Computed values

β-Ga2O3 in C2/m, +2% uniaxial strain along [010] / PET-MAD-S 1.6 (machine-learned potential) / volume 10.6 Å³ per atom [expt.: unstrained Ga2O3 (C2/m): volume 10.44 Å³/atom (273 K, diffraction)]
ordered Cd₀.₄Zn₀.₆Se in Imm2, no. 44 / SOGGA / volume 24.3 Å³ per atom
intermetallic Ti₃Pd₂ in I4/mmm, no. 139 / PET-MAD-S 1.6 (machine-learned potential) / volume 16.0 Å³ per atom
As₂Ga₅N₆Sb₃ in P3m1, no. 156 / MACE-MPA-0 (machine-learned potential) / volume 16.7 Å³ per atom
Ga2Se2S in Cm / r²SCAN / volume 26.4 Å³ per atom
intermetallic LaYGaZn in F4̄3m, no. 216 / GGA-PBEsol / volume 23.8 Å³ per atom
GeIrLaN in P4/nmm, no. 129 / HSE / volume 17.3 Å³ per atom
intermetallic Hf₂WAu in Cmmm, no. 65 / SOGGA / volume 18.2 Å³ per atom
orthorhombic CuGeO₃, (001) biaxial strain, ε = +0.5% / r2SCAN+D3(BJ) (remark: not the ground state) / volume 11.8 Å³ per atom [expt.: unstrained CuGeO3 (Pmma): volume 11.98 Å³/atom (diffraction)]
Cd₂PPb₂Sb₃ in C2, no. 5 / PET-OMat-S (machine-learned potential) / volume 35.1 Å³ per atom
intermetallic PtAg₂In in I4̄m2, no. 119 / HSE / volume 17.5 Å³ per atom
barium silver gold oxide (Ba₂AgAuO₄) in C2/m, no. 12 / HSE / volume 17.9 Å³ per atom
strontium niobium oxide (SrNb₂O₆) in C2/m, no. 12 / MACE-MPA-0 (machine-learned potential) / volume 15.3 Å³ per atom [expt.: SrNb2O6 (P21/c): volume 13.18 Å³/atom (diffraction)]
As₂OSSe in P1, no. 1 / HSE06+D3(BJ) / volume 20.3 Å³ per atom
intermetallic Sr₂PtZn in Amm2, no. 38 / HSE / volume 29.3 Å³ per atom
L12 CrNi3 in Pm-3m, +1% uniaxial strain along [001] / SevenNet-l3i5 (machine-learned potential) / volume 11.1 Å³ per atom
wurtzite AlN in P6₃mc, no. 186, (112̄0) biaxial strain, ε = -2.4% / LDA / volume 9.8 Å³ per atom [expt.: unstrained AlN (P63mc): volume 10.43 Å³/atom (diffraction)]
Be₂MgS₂Se in Cc, no. 9 / PBE0-1/3+SOC / volume 17.7 Å³ per atom
coloradoite (HgTe), (001) biaxial strain, ε = -4.5% / BEEF-vdW / volume 37.0 Å³ per atom [expt.: unstrained HgTe (F-43m): volume 34.01 Å³/atom (diffraction)]
intermetallic HfIn in P4/nmm, no. 129 / AM05 / volume 22.0 Å³ per atom
intermetallic SrAl₂ in P6/mmm, no. 191 / LDA / volume 24.6 Å³ per atom
CdCuOS in P4/nmm, no. 129, (100) biaxial strain, ε = +1.5% / HSE / volume 18.3 Å³ per atom
CuBC4N4 in P-43m, +1.2% biaxial strain in the (111) plane / GGA-PBEsol / volume 15.6 Å³ per atom
GeHgS in P3m1, no. 156 / LDA (remark: doubtful: it relaxed to a cell whose proportions differ from the given one's by over 8%) / volume 22.1 Å³ per atom